Relaxed structures from a DFT study of Cu on Y's site in Y3Al5O12 (Ia-3d)

They can include metastable forms and reference structures, such as a clean host or a free molecule. Learned potentials proposed many of the starting structures, and made any amorphous part.

A periodic cell (Al20CuO48Y11, charge +3, atomic moments summing to 2.7 μB), relaxed in r2SCAN with forces of up to 0.17 eV/Å left:
80
Lattice="6.0052 6.0052 -6.0052 6.0052 6.0052 6.0052 6.0052 -6.0052 -6.0052" pbc="T T T"
O 11.793 0.609 -10.167
Al 8.997 -2.985 -8.967
Al 10.554 -0.022 -9.044
O 13.192 2.427 -8.569
O 9.41 1.184 -8.435
Al 11.939 3.025 -7.472
O 8.437 3.314 -7.238
O 7.776 -0.401 -6.623
O 6.625 -4.234 -6.354
O 11.394 1.773 -6.365
O 12.59 4.214 -6.352
Al 8.999 -1.522 -5.999
Y 9.012 1.444 -6.044
Al 9.055 4.412 -6.007
Y 14.957 4.529 -6.041
Al 11.992 5.996 -5.994
Al 17.978 5.991 -5.99
O 6.601 1.754 -5.693
O 7.735 5.507 -5.562
O 10.235 -0.397 -5.417
O 13.771 6.39 -5.413
O 8.387 -2.645 -4.777
O 14.469 2.64 -4.791
Al 5.487 2.698 -4.801
O 9.59 3.298 -4.746
Y 6.012 -2.989 -4.512
Y 12.071 2.973 -4.503
O 6.344 -0.613 -4.232
O 12.411 0.58 -4.243
O 11.587 5.407 -4.223
O 8.61 1.205 -3.602
O 15.412 4.775 -3.614
O 9.16 7.166 -3.558
O 13.239 8.387 -3.396
O 4.847 2.4 -3.273
O 8.004 4.71 -3.067
Al 10.46 6.09 -3.068
Al 8.995 -2.998 -2.998
Y 10.521 -0.08 -3.034
Al 7.479 -0.023 -3.01
Al 9.21 2.805 -2.987
Y 13.512 5.986 -3.016
Al 15.026 8.967 -3.019
Y 4.494 -0.056 -2.947
Cu 7.314 6.489 -2.682
O 4.776 -2.399 -2.648
O 10.883 2.308 -2.627
O 13.238 3.607 -2.631
O 9.35 4.689 -2.483
O 8.625 -1.227 -2.415
O 2.646 1.217 -2.39
O 6.369 0.601 -1.777
O 5.727 5.43 -1.824
O 11.583 6.591 -1.818
Y 12.076 9.025 -1.575
Y 6.021 2.963 -1.454
Al 12.05 2.986 -1.485
O 8.412 2.646 -1.291
O 3.633 3.367 -1.201
O 9.627 8.652 -1.232
O 7.796 6.387 -0.678
O 4.199 -0.394 -0.584
O 10.222 0.364 -0.584
O 11.334 4.214 -0.419
Al 8.983 7.53 -0.053
Y 2.961 1.493 0.007
Al 8.992 1.499 -0.022
Al 6.001 5.999 0.005
Al 12 5.964 -0.045
Y 8.981 4.51 0.081
O 5.367 1.791 0.37
O 6.627 4.206 0.354
O 11.338 10.187 0.357
O 10.236 6.482 0.627
O 9.611 2.623 1.189
Al 6.014 2.994 1.491
O 8.639 4.777 2.381
O 4.786 3.569 2.618
Al 7.527 6.011 2.996
O 6.394 5.388 4.22

A periodic cell (Al20CuO48Y11, charge +2), relaxed in r2SCAN with forces of up to 0.17 eV/Å left:
80
Lattice="6.0052 6.0052 -6.0052 6.0052 6.0052 6.0052 6.0052 -6.0052 -6.0052" pbc="T T T"
O 11.86 0.67 -9.993
Al 10.528 -0.011 -9.017
Al 9.034 2.997 -9.01
O 13.307 2.48 -8.597
O 9.408 1.201 -8.419
Al 11.992 3.06 -7.49
O 8.44 3.346 -7.243
O 7.804 -0.4 -6.592
O 6.594 -4.194 -6.38
O 11.409 1.792 -6.401
O 12.644 4.244 -6.38
Al 9.029 -1.53 -5.991
Y 8.997 1.499 -6.014
Al 9.037 4.507 -6.036
Y 15.047 4.535 -5.981
Al 11.97 -0.004 -5.94
O 6.591 1.778 -5.667
O 7.825 5.672 -5.643
O 10.233 -0.382 -5.389
O 13.818 6.398 -5.42
O 8.491 -2.735 -4.751
O 14.423 2.645 -4.832
O 9.63 3.393 -4.8
Y 6.039 -2.971 -4.535
Al 6.015 2.998 -4.515
Y 12.035 3.014 -4.522
O 6.386 -0.604 -4.23
O 12.404 0.623 -4.237
O 11.682 5.393 -4.242
O 8.674 1.207 -3.666
O 15.423 4.803 -3.648
O 4.777 2.391 -3.399
O 7.229 3.458 -3.368
O 13.244 8.41 -3.394
O 8.905 6.03 -3.161
Al 8.953 2.959 -3.075
Y 4.509 0.015 -3.026
Al 7.5 0.072 -3.031
Y 10.535 0.08 -2.987
Al 10.656 5.881 -2.963
Y 13.571 6.023 -3.022
Al 8.993 -2.753 -2.939
O 4.822 -2.396 -2.666
O 10.786 2.44 -2.655
O 13.24 3.617 -2.656
Cu 7.003 6.547 -2.459
O 8.65 -1.094 -2.365
O 2.626 1.224 -2.429
O 9.39 4.783 -2.352
O 6.384 0.652 -1.805
O 5.671 5.405 -1.776
O 11.677 6.631 -1.811
Y 6.055 2.986 -1.54
Al 12.016 3.018 -1.52
Y 12.06 9.037 -1.509
O 3.632 3.409 -1.255
O 9.616 8.653 -1.286
O 8.467 2.652 -1.218
O 4.266 -0.382 -0.658
O 7.713 6.442 -0.695
O 10.3 0.386 -0.513
O 11.386 4.242 -0.408
Y 2.966 1.464 -0.173
Al 9.015 7.542 -0.062
Al 0.092 -0.027 -0.045
Al 6.022 0.016 -0.028
Al 9.049 1.514 0.002
Al 12.019 6.01 -0.015
Y 8.965 4.492 0.071
O 5.34 1.76 0.408
O 6.61 4.223 0.371
O 11.439 10.248 0.376
O 10.176 6.369 0.545
O 9.661 2.631 1.224
Al 5.997 2.987 1.492
O 8.654 4.789 2.385
O 4.763 3.545 2.63
Al 7.515 5.993 2.985
Al 9.026 9.016 2.963
O 6.346 5.384 4.151

A periodic cell (Al20CuO48Y11, charge +2), relaxed in r2SCAN with forces of up to 0.19 eV/Å left:
80
Lattice="6.0052 6.0052 -6.0052 6.0052 6.0052 6.0052 6.0052 -6.0052 -6.0052" pbc="T T T"
O 11.687 0.641 -10.283
Al 10.599 0.03 -9.05
Al 14.962 3.026 -8.982
O 13.199 2.459 -8.603
O 9.427 1.207 -8.423
Al 11.962 3.016 -7.486
O 8.433 3.323 -7.219
O 7.797 -0.38 -6.614
O 6.685 -4.301 -6.368
O 11.424 1.766 -6.377
O 12.551 4.229 -6.348
Al 9.013 -1.499 -5.993
Y 9.021 1.452 -6.038
Al 9.093 4.356 -5.973
Y 14.953 4.523 -6.042
Al 11.967 6.001 -5.967
O 6.579 1.787 -5.689
O 10.262 -0.38 -5.445
O 13.757 6.39 -5.405
O 7.683 5.02 -5.021
O 8.416 -2.655 -4.79
O 14.475 2.667 -4.78
O 9.767 3.269 -4.786
Al 5.918 3.032 -4.656
Y 6.006 -3.024 -4.499
Y 12.073 2.969 -4.485
O 6.385 -0.595 -4.218
O 12.392 0.601 -4.191
O 11.582 5.43 -4.203
O 7.341 3.955 -3.985
O 8.604 1.271 -3.594
O 15.444 4.808 -3.577
O 9.104 7.101 -3.501
O 4.916 2.471 -3.353
O 13.22 8.402 -3.383
Y 4.5 -0.03 -3.038
Al 7.485 0.029 -2.992
Y 10.511 0 -3.005
Al 3.048 3.045 -3.009
Al 9.155 2.997 -3.022
Al 10.424 5.966 -2.978
Y 13.513 6.004 -3.005
Cu 7.516 6.33 -2.683
O 4.775 -2.379 -2.642
O 10.85 2.369 -2.596
O 13.269 3.607 -2.619
O 8.626 -1.189 -2.407
O 2.686 1.244 -2.408
O 9.32 4.743 -2.37
O 5.92 5.513 -1.915
O 6.322 0.596 -1.763
O 11.594 6.59 -1.8
Y 6.027 2.959 -1.459
Al 12.075 2.975 -1.48
Y 11.997 8.979 -1.547
O 8.328 2.647 -1.302
O 3.661 3.383 -1.2
O 9.594 8.638 -1.24
O 10.163 0.41 -0.644
O 4.092 -0.35 -0.533
O 7.82 6.417 -0.534
O 11.435 4.182 -0.363
Y 2.983 1.544 -0.052
Al 11.856 -0.011 -0.011
Al 8.942 1.528 -0.032
Y 9.005 4.519 -0.022
Al 6.058 6.035 0.021
Al 12.015 5.991 -0.011
Al 9.059 7.532 0.015
O 6.598 4.222 0.345
O 11.255 10.233 0.269
O 5.348 1.803 0.377
O 10.241 6.37 0.622
O 9.58 2.645 1.176
Al 6.002 3.017 1.498
O 8.626 4.791 2.406
O 4.754 3.566 2.619
Al 9.003 2.995 2.987
Al 7.529 6.02 3.031
O 6.411 5.418 4.274

A periodic cell (Al20CuO48Y11, charge +1, atomic moments summing to 0.9 μB), relaxed in r2SCAN with forces of up to 0.18 eV/Å left:
80
Lattice="6.0052 6.0052 -6.0052 6.0052 6.0052 6.0052 6.0052 -6.0052 -6.0052" pbc="T T T"
O 11.818 0.688 -9.959
Al 10.491 -0.038 -8.998
Al 9.011 2.982 -9.005
O 13.265 2.452 -8.555
O 9.378 1.18 -8.406
Al 11.963 3.055 -7.458
O 8.426 3.331 -7.225
O 7.774 -0.391 -6.615
O 11.403 1.766 -6.389
O 6.578 -4.232 -6.336
O 12.621 4.219 -6.34
Al 8.99 -1.527 -6.017
Y 8.976 1.483 -6
Al 9.032 4.479 -6.018
Y 15.02 4.495 -5.983
Al 6.083 5.957 -6.045
Al 12.011 5.999 -5.993
Al 11.971 -0.025 -5.936
O 6.574 1.766 -5.661
O 7.801 5.611 -5.563
O 10.218 -0.395 -5.423
O 13.802 6.358 -5.383
O 8.388 -2.636 -4.779
O 14.404 2.611 -4.801
O 9.636 3.351 -4.795
Y 6.031 -2.956 -4.515
Al 6.006 2.983 -4.51
Y 12.007 3.003 -4.486
O 6.351 -0.604 -4.226
O 12.39 0.586 -4.227
O 11.616 5.389 -4.21
O 8.659 1.167 -3.633
O 15.391 4.769 -3.615
O 9.379 7.237 -3.625
O 4.784 2.376 -3.381
O 7.256 3.429 -3.375
O 13.229 8.387 -3.374
Y 4.487 -0.001 -2.989
Al 7.503 -0.014 -3.015
Y 10.505 -0.015 -2.997
Al 3.002 2.974 -2.997
Al 9.001 2.969 -3.016
Al 10.448 5.992 -3.014
Y 13.477 5.987 -2.996
O 4.802 -2.404 -2.64
O 10.791 2.365 -2.625
O 13.22 3.583 -2.628
O 8.639 -1.226 -2.392
O 2.619 1.202 -2.394
O 9.43 4.705 -2.352
Cu 6.953 6.593 -2.446
O 6.385 0.586 -1.792
O 5.687 5.364 -1.795
O 11.604 6.589 -1.799
Y 6.049 2.941 -1.52
Al 12.006 2.977 -1.492
Y 12.025 8.997 -1.506
O 8.425 2.587 -1.197
O 3.626 3.366 -1.221
O 9.645 8.65 -1.221
O 7.722 6.441 -0.716
O 4.249 -0.395 -0.614
O 10.275 0.352 -0.491
O 11.386 4.207 -0.381
Y 2.985 1.449 0.036
Al 9.022 1.479 0.034
Y 8.98 4.466 -0.005
Al 11.983 5.997 -0.022
Al 9.014 7.523 -0.033
O 5.414 1.774 0.368
O 6.621 4.219 0.362
O 11.429 10.237 0.399
O 10.16 6.34 0.57
O 9.639 2.619 1.231
Al 6.018 2.986 1.493
O 8.638 4.768 2.397
O 4.792 3.595 2.613
Al 3.042 3.002 2.999
Al 7.513 5.982 3.003
O 6.344 5.372 4.178

A periodic cell (Al20CuO48Y11), relaxed in r2SCAN with forces of up to 0.14 eV/Å left:
80
Lattice="6.0052 6.0052 -6.0052 6.0052 6.0052 6.0052 6.0052 -6.0052 -6.0052" pbc="T T T"
O 11.644 0.6 -10.276
Al 10.626 -0.02 -8.996
Al 14.921 3.025 -8.97
O 13.211 2.551 -8.632
O 9.418 1.187 -8.412
Al 11.992 3 -7.5
O 8.399 3.313 -7.24
O 7.798 -0.392 -6.6
O 6.626 -4.248 -6.411
O 11.386 1.779 -6.37
O 12.594 4.208 -6.347
Al 9.049 4.435 -6.075
Al 9.017 -1.528 -5.987
Al 6.007 -0.028 -5.983
Y 9.029 1.456 -6.027
Y 15.008 4.499 -6.011
Al 12.005 5.995 -6.006
Al 17.954 6.004 -6.002
O 6.617 1.784 -5.633
O 7.75 5.527 -5.482
O 13.792 6.365 -5.405
O 10.212 -0.394 -5.347
O 8.427 -2.694 -4.789
O 14.443 2.655 -4.778
O 9.618 3.364 -4.792
Y 6.009 -3.112 -4.473
Al 5.994 3.017 -4.537
Y 12.041 2.97 -4.503
O 6.392 -0.621 -4.215
O 12.345 0.623 -4.179
O 11.644 5.392 -4.202
O 9.192 6.936 -3.7
O 8.624 1.216 -3.598
O 15.421 4.79 -3.601
Cu 8.027 5.445 -3.593
O 7.287 3.7 -3.466
O 4.846 2.42 -3.354
O 13.218 8.36 -3.364
Y 4.514 -0.024 -3.016
Al 7.501 -0.015 -2.991
Y 10.518 -0.017 -3
Al 9.038 2.926 -2.993
Al 3.026 3.017 -3.005
Al 10.527 5.976 -2.984
Y 13.562 5.984 -2.999
Al 15.015 8.973 -3.014
O 4.759 -2.405 -2.624
O 10.793 2.416 -2.624
O 13.234 3.603 -2.633
O 8.667 -1.192 -2.386
O 2.652 1.205 -2.422
O 9.333 4.771 -2.393
O 6.37 0.581 -1.782
O 11.63 6.594 -1.779
O 5.591 5.309 -1.709
Al 12.024 3.005 -1.493
Y 5.995 3.078 -1.476
Y 11.996 8.971 -1.507
O 8.379 2.637 -1.234
O 3.587 3.341 -1.208
O 9.58 8.593 -1.232
O 4.205 -0.386 -0.614
O 10.205 0.379 -0.634
O 11.389 4.205 -0.371
O 7.78 6.354 -0.415
Y 2.967 1.484 -0.06
Al 8.991 1.501 -0.008
Y 8.949 4.529 0.043
Al 6.021 5.99 -0.023
Al 9.001 7.49 0.021
O 11.364 10.206 0.338
O 5.366 1.76 0.363
O 6.595 4.181 0.434
O 10.245 6.375 0.625
O 9.583 2.626 1.209
Al 5.987 2.94 1.513
O 8.629 4.774 2.409
O 4.732 3.457 2.64
Al 7.504 6 2.994
O 6.37 5.369 4.209

A periodic cell (Al20CuO48Y11, charge -1, atomic moments summing to 1 μB), relaxed in r2SCAN with forces of up to 0.19 eV/Å left:
80
Lattice="6.0052 6.0052 -6.0052 6.0052 6.0052 6.0052 6.0052 -6.0052 -6.0052" pbc="T T T"
O 11.699 0.579 -10.229
Al 10.614 -0.018 -8.984
Al 14.947 2.957 -8.981
O 13.203 2.569 -8.612
O 9.41 1.193 -8.414
Al 11.984 3.016 -7.484
O 8.398 3.32 -7.228
O 7.791 -0.382 -6.603
O 6.607 -4.236 -6.393
O 11.378 1.79 -6.36
O 12.587 4.216 -6.326
Al 9.006 -1.522 -5.992
Al 5.996 -0.021 -5.984
Y 9.015 1.469 -6.008
Al 9.021 4.463 -6.048
Y 15.008 4.499 -5.997
Al 11.994 6.004 -5.99
Al 17.997 5.991 -5.991
O 6.605 1.78 -5.629
O 7.77 5.572 -5.522
O 13.787 6.368 -5.389
O 10.199 -0.387 -5.349
O 8.396 -2.659 -4.789
O 14.419 2.655 -4.766
O 9.605 3.363 -4.792
Y 6.014 -3.089 -4.463
Al 5.992 3.001 -4.508
Y 12.009 2.983 -4.482
O 6.382 -0.611 -4.205
O 12.336 0.625 -4.176
O 11.613 5.416 -4.191
O 8.62 1.218 -3.591
O 15.411 4.794 -3.587
O 9.227 7.111 -3.62
O 4.806 2.401 -3.352
O 7.234 3.641 -3.414
Cu 7.825 5.584 -3.445
O 13.215 8.368 -3.359
Y 4.5 -0.016 -3.002
Al 7.502 -0.016 -2.982
Y 10.499 -0.015 -2.996
Al 3.008 3.009 -2.991
Al 9.001 2.978 -2.989
Al 10.461 6.005 -2.978
Y 13.532 5.989 -2.99
Al 15.011 8.983 -3.004
O 4.755 -2.396 -2.615
O 10.776 2.408 -2.615
O 13.216 3.608 -2.623
O 8.662 -1.201 -2.374
O 2.629 1.203 -2.407
O 9.336 4.77 -2.386
O 6.366 0.579 -1.774
O 11.616 6.597 -1.776
O 5.577 5.322 -1.692
Al 12.001 3.006 -1.485
Y 5.996 3.073 -1.487
Y 11.987 8.983 -1.497
O 8.373 2.627 -1.21
O 3.576 3.339 -1.203
O 9.59 8.61 -1.199
O 4.215 -0.384 -0.604
O 10.212 0.371 -0.591
O 11.398 4.208 -0.35
O 7.773 6.365 -0.415
Y 2.964 1.479 0.005
Al 8.993 1.501 0.008
Y 8.965 4.53 0.001
Al 6.013 5.998 -0.011
Al 8.994 7.496 0.036
O 5.374 1.775 0.367
O 6.597 4.19 0.43
O 11.375 10.2 0.36
O 10.236 6.377 0.631
O 9.589 2.629 1.22
Al 5.984 2.96 1.52
O 8.62 4.778 2.414
O 4.747 3.51 2.649
Al 7.488 5.998 3.004
O 6.341 5.368 4.202

A periodic cell (Al20CuO48Y11, charge -1, atomic moments summing to 1 μB), relaxed in r2SCAN with forces of up to 0.11 eV/Å left:
80
Lattice="6.0052 6.0052 -6.0052 6.0052 6.0052 6.0052 6.0052 -6.0052 -6.0052" pbc="T T T"
O 11.86 0.518 -10.17
Al 10.658 -0.028 -8.981
Al 9.05 2.977 -9.018
O 13.247 2.58 -8.616
O 9.461 1.191 -8.435
Al 12.025 3.022 -7.489
O 8.446 3.315 -7.243
O 7.827 -0.376 -6.621
O 6.633 -4.228 -6.38
O 11.418 1.794 -6.367
O 12.63 4.22 -6.333
Al 9.067 4.465 -6.061
Al 9.045 -1.514 -6.006
Al 6.026 -0.015 -6.003
Y 9.053 1.476 -6.016
Y 15.051 4.499 -5.999
Al 6.063 5.978 -6
Al 12.035 6.003 -6.001
O 6.639 1.774 -5.641
O 7.83 5.578 -5.575
O 10.243 -0.38 -5.364
O 13.828 6.371 -5.4
O 8.431 -2.639 -4.799
O 14.454 2.66 -4.771
O 9.643 3.359 -4.806
Y 6.073 -3.056 -4.464
Al 6.023 2.989 -4.513
Y 12.043 2.993 -4.491
O 6.417 -0.611 -4.217
O 12.373 0.629 -4.185
O 11.642 5.418 -4.2
O 8.661 1.22 -3.605
O 15.457 4.795 -3.593
O 9.27 7.16 -3.627
O 4.832 2.391 -3.358
O 7.249 3.613 -3.409
O 13.257 8.366 -3.371
Cu 7.699 5.674 -3.319
Y 4.535 -0.01 -3.004
Al 7.541 -0.011 -2.995
Y 10.538 -0.004 -2.999
Al 3.042 3.002 -2.994
Al 9.019 2.998 -3.014
Al 10.469 6.018 -3.007
Y 13.562 5.994 -3.003
Al 8.99 8.971 -2.985
O 4.798 -2.392 -2.624
O 10.805 2.43 -2.62
O 13.254 3.607 -2.625
O 8.707 -1.188 -2.377
O 2.659 1.202 -2.412
O 9.3 4.807 -2.439
O 6.41 0.589 -1.786
O 11.636 6.592 -1.795
O 5.633 5.321 -1.696
Al 12.034 3.008 -1.486
Y 6.039 3.062 -1.491
Y 12.03 8.982 -1.508
O 8.424 2.632 -1.213
O 3.618 3.341 -1.208
O 9.635 8.621 -1.206
O 4.267 -0.386 -0.622
O 10.272 0.374 -0.559
O 11.425 4.218 -0.363
O 7.815 6.372 -0.427
Y 3.004 1.47 0.019
Al 9.038 1.505 0.006
Y 8.998 4.529 -0.006
Al 6.055 5.999 -0.011
Al 9.033 7.508 0.027
O 5.416 1.774 0.362
O 6.641 4.194 0.423
O 11.419 10.194 0.354
O 10.268 6.381 0.621
O 9.656 2.622 1.22
Al 6.026 2.963 1.51
O 8.658 4.778 2.402
O 4.795 3.528 2.639
Al 7.524 5.996 2.996
O 6.372 5.366 4.188

A periodic cell (Al20CuO48Y11, charge -2), relaxed in r2SCAN with forces of up to 0.24 eV/Å left:
80
Lattice="6.0052 6.0052 -6.0052 6.0052 6.0052 6.0052 6.0052 -6.0052 -6.0052" pbc="T T T"
O 11.589 0.632 -10.288
Al 10.584 -0.011 -9.021
O 13.227 2.53 -8.624
O 9.391 1.191 -8.424
Al 12.004 3.004 -7.504
O 8.406 3.322 -7.235
O 7.793 -0.391 -6.627
O 6.615 -4.23 -6.404
O 11.384 1.79 -6.374
O 12.606 4.208 -6.35
Al 9.008 -1.529 -6.023
Y 9.011 1.471 -6.018
Al 9.003 4.477 -6.031
Y 15.022 4.496 -6.009
Al 6.022 5.984 -5.978
Al 12.005 5.995 -6.009
O 6.596 1.757 -5.674
O 7.778 5.596 -5.558
O 10.22 -0.395 -5.415
O 13.804 6.354 -5.393
O 8.389 -2.631 -4.803
O 14.415 2.649 -4.784
O 9.619 3.35 -4.812
Y 6.023 -3.102 -4.477
Al 5.994 2.956 -4.52
Y 11.998 2.99 -4.499
O 6.376 -0.605 -4.223
O 12.342 0.605 -4.195
O 11.621 5.394 -4.215
O 9.418 7.261 -3.664
O 8.665 1.172 -3.633
O 15.399 4.777 -3.589
O 4.772 2.369 -3.383
O 7.229 3.424 -3.404
O 13.208 8.371 -3.374
Y 4.497 -0.023 -3.007
Al 7.516 -0.024 -3.011
Y 10.503 -0.026 -3
Al 3.005 2.987 -2.994
Al 8.991 2.996 -3.018
Al 10.43 6.001 -3.018
Y 13.51 5.984 -3.004
Al 8.979 8.957 -3.004
Al 15.009 8.986 -3.017
Cu 7.522 5.729 -2.779
O 4.768 -2.412 -2.63
O 10.788 2.393 -2.635
O 13.216 3.6 -2.635
O 8.66 -1.218 -2.384
O 2.624 1.194 -2.421
O 9.378 4.746 -2.384
O 6.381 0.563 -1.797
O 5.622 5.356 -1.758
O 11.616 6.567 -1.799
Y 6.03 3.039 -1.539
Al 12 2.997 -1.499
Y 11.994 8.988 -1.513
O 8.396 2.593 -1.218
O 3.591 3.325 -1.213
O 9.619 8.618 -1.203
O 4.233 -0.401 -0.615
O 10.218 0.355 -0.619
O 11.411 4.193 -0.35
O 7.773 6.379 -0.438
Y 8.978 4.508 -0.063
Al 9.014 1.488 0.005
Al 6.013 5.992 -0.017
Al 11.998 5.973 -0.008
Al 9.007 7.498 0.022
Y 2.972 1.44 0.07
O 5.422 1.772 0.333
O 6.603 4.195 0.385
O 11.387 10.185 0.366
O 10.23 6.361 0.606
O 9.579 2.642 1.207
Al 5.988 2.969 1.492
O 8.62 4.773 2.409
O 4.785 3.595 2.624
Al 7.488 5.989 3.003
O 6.342 5.36 4.195

A periodic cell (Al20CuO48Y11, charge -2), relaxed in r2SCAN with forces of up to 0.16 eV/Å left:
80
Lattice="6.0052 6.0052 -6.0052 6.0052 6.0052 6.0052 6.0052 -6.0052 -6.0052" pbc="T T T"
O 11.591 0.658 -10.277
Al 9 -2.999 -8.998
Al 10.577 0.004 -9.017
Al 14.999 2.997 -9.011
O 13.233 2.546 -8.614
O 9.384 1.211 -8.425
Al 11.994 3.035 -7.502
O 8.405 3.344 -7.233
O 7.787 -0.366 -6.623
O 6.6 -4.209 -6.401
O 11.384 1.811 -6.378
O 12.598 4.234 -6.351
Al 9.002 -1.503 -6.02
Al 12.01 0.008 -6.027
Y 9.002 1.494 -6.007
Al 9 4.503 -6.032
Y 15.014 4.518 -5.997
Al 6.016 6.006 -5.978
O 6.587 1.781 -5.673
O 7.773 5.625 -5.582
O 10.215 -0.373 -5.409
O 13.795 6.377 -5.39
O 8.383 -2.609 -4.797
O 14.402 2.665 -4.783
O 9.615 3.378 -4.812
Y 6.01 -3.066 -4.485
Al 5.995 2.983 -4.514
Y 11.988 3.017 -4.496
O 6.369 -0.578 -4.218
O 12.346 0.625 -4.207
O 11.609 5.425 -4.218
O 8.661 1.197 -3.635
O 15.388 4.798 -3.591
O 9.374 7.264 -3.635
O 4.761 2.394 -3.385
O 7.22 3.434 -3.39
O 13.21 8.399 -3.38
Y 4.488 0.007 -3.009
Al 7.511 0.009 -3.009
Y 10.497 0.012 -3.007
Al 8.977 3.04 -3.011
Al 10.414 6.003 -3.006
Y 13.494 6.014 -3.005
Cu 7.474 6.328 -2.753
O 4.769 -2.389 -2.634
O 10.788 2.394 -2.637
O 13.206 3.626 -2.637
O 8.655 -1.192 -2.386
O 2.611 1.216 -2.417
O 9.418 4.734 -2.347
O 6.372 0.589 -1.795
O 5.607 5.376 -1.75
O 11.608 6.595 -1.799
Al 11.989 3.017 -1.501
Y 6.024 3.077 -1.544
Y 11.996 9.006 -1.516
O 8.386 2.612 -1.21
O 3.576 3.352 -1.213
O 9.617 8.651 -1.201
O 4.226 -0.375 -0.622
O 10.209 0.371 -0.611
O 7.768 6.412 -0.484
O 11.419 4.214 -0.342
Y 8.979 4.537 -0.078
Al 5.989 0.018 -0.002
Al 9.006 1.508 0.008
Al 11.992 6 -0.009
Al 9.002 7.525 0.018
Y 2.965 1.467 0.066
O 5.405 1.799 0.336
O 6.609 4.22 0.384
O 11.384 10.207 0.365
O 10.22 6.385 0.604
O 9.578 2.668 1.203
Al 5.99 2.995 1.487
O 8.62 4.795 2.414
O 4.782 3.61 2.621
Al 9.003 3.002 2.987
Al 7.481 6.007 3.001
O 6.329 5.38 4.187

A periodic cell (Al40CuO96Y23, charge -2), relaxed in r2SCAN:
160
Lattice="0 0 -12.0104 0 12.0104 0 12.0104 0 0" pbc="T T T"
Al 9.014 1.496 -12.009
Y 9.018 4.498 -12.002
Al 0.001 5.991 -12.008
Y 2.999 7.501 -12.007
Y 9.027 10.515 -11.999
Al 0.024 12.006 -11.979
Al 6.004 12.008 -12.006
Y 2.974 1.462 -11.923
O 5.433 1.787 -11.653
O 0.596 7.778 -11.675
O 6.61 4.217 -11.641
O 11.386 10.204 -11.647
O 1.782 11.615 -11.565
O 7.798 0.361 -11.403
O 4.226 5.631 -11.429
O 10.217 6.376 -11.406
O 9.582 2.643 -10.796
O 2.388 3.397 -10.801
O 8.401 8.64 -10.798
O 3.628 9.367 -10.815
Y 0.031 2.915 -10.471
Al 6 3 -10.505
Y 5.993 9.022 -10.509
Al 12.002 8.982 -10.526
O 11.584 0.655 -10.292
O 0.372 5.425 -10.223
O 6.381 6.61 -10.229
O 5.622 11.408 -10.219
O 3.435 1.287 -9.666
O 8.636 4.794 -9.614
O 2.667 7.191 -9.637
O 9.395 10.803 -9.605
O 7.215 2.394 -9.371
O 4.801 3.639 -9.376
O 10.779 8.399 -9.385
O 1.231 9.446 -9.41
Al 4.425 0.014 -9.021
Y 7.506 -0.001 -9.009
Al 10.586 0.012 -9.022
Al 2.98 2.97 -9.005
Al 9.009 2.997 -9.007
Al 1.515 6.002 -9.008
Y 4.506 5.998 -9.011
Al 7.51 6.01 -9.009
Y 10.522 6.003 -9.009
Al 2.995 9.013 -9.021
Al 9.016 9.018 -9.01
Cu 1.486 11.665 -8.701
O 1.222 2.562 -8.615
O 10.772 3.614 -8.627
O 4.797 8.393 -8.642
O 7.222 9.614 -8.645
O 9.391 1.21 -8.407
O 2.666 4.816 -8.377
O 8.639 7.223 -8.401
O 3.384 10.76 -8.385
O 5.618 0.594 -7.801
O 6.383 5.41 -7.788
O 0.376 6.594 -7.792
O 11.623 11.385 -7.756
Y 5.988 2.989 -7.514
Al 12.005 3.025 -7.495
Al 6.004 9.012 -7.514
Y 0.035 9.066 -7.536
O 3.629 2.638 -7.203
O 8.394 3.373 -7.218
O 2.4 8.619 -7.22
O 9.6 9.375 -7.221
O 10.218 5.638 -6.61
O 4.228 6.381 -6.592
O 7.793 11.645 -6.613
O 1.774 0.399 -6.441
O 11.386 1.806 -6.366
O 6.612 7.798 -6.377
O 5.414 10.222 -6.375
O 0.593 4.234 -6.345
Y 2.967 10.54 -6.068
Al 0.011 0.013 -6.013
Al 5.998 0.001 -6.017
Al 3.012 1.517 -5.981
Y 9.021 1.5 -6.022
Y 2.997 4.507 -6.018
Al 9.004 4.505 -6.009
Al 0.001 6.016 -6.008
Al 6.009 6.008 -6.007
Al 3.009 7.514 -5.998
Y 9.018 7.514 -6.018
Al 9.012 10.515 -6.011
O 11.402 7.795 -5.651
O 6.614 1.788 -5.639
O 5.411 4.22 -5.635
O 0.604 10.221 -5.618
O 4.236 0.376 -5.397
O 7.795 5.641 -5.399
O 1.793 6.381 -5.393
O 10.217 11.644 -5.39
O 2.409 2.666 -4.777
O 9.605 3.376 -4.791
O 3.612 8.654 -4.794
O 8.403 9.379 -4.796
Y 0.006 2.997 -4.499
Al 6.01 3.001 -4.507
Y 5.996 9.02 -4.513
Al 12.006 9 -4.512
O 0.336 0.628 -4.188
O 11.638 5.412 -4.217
O 5.642 6.612 -4.218
O 6.376 11.402 -4.222
O 8.634 1.22 -3.607
O 3.377 4.792 -3.599
O 9.373 7.219 -3.611
O 2.628 10.793 -3.592
O 4.798 2.398 -3.374
O 7.222 3.61 -3.374
O 1.211 8.394 -3.38
O 10.787 9.594 -3.379
Al 1.489 -0.001 -3
Y 4.492 0.001 -3.002
Al 7.504 -0.001 -3.009
Y 10.509 0.002 -2.995
Al 3.004 2.999 -2.99
Al 9.007 3.003 -3.002
Y 1.502 6.003 -3.003
Al 4.508 6.005 -3.006
Y 7.507 6.005 -3.005
Al 10.507 6.007 -3.004
Al 3.003 9.01 -3.015
Al 9.005 9.009 -3.007
O 10.789 2.42 -2.629
O 1.213 3.619 -2.628
O 7.22 8.4 -2.64
O 4.797 9.612 -2.637
O 2.632 1.214 -2.423
O 9.372 4.795 -2.4
O 3.377 7.218 -2.412
O 8.632 10.79 -2.408
O 6.379 0.604 -1.794
O 5.643 5.401 -1.794
O 11.638 6.599 -1.791
O 0.34 11.379 -1.813
Al -0.001 3.012 -1.491
Y 5.997 2.993 -1.497
Y 0.007 9.019 -1.506
Al 6.011 9.01 -1.505
O 8.405 2.632 -1.216
O 3.615 3.354 -1.214
O 9.604 8.636 -1.22
O 2.412 9.346 -1.232
O 10.214 0.367 -0.635
O 1.792 5.63 -0.618
O 7.793 6.374 -0.61
O 4.242 11.629 -0.612
O 0.616 1.791 -0.394
O 11.4 4.215 -0.353
O 5.41 7.792 -0.376
O 6.62 10.22 -0.372
Al 3.006 4.493 -0.012
Al 6.009 6.003 -0.002
Al 9.004 7.507 -0.001
Al 3.01 10.497 -0.023
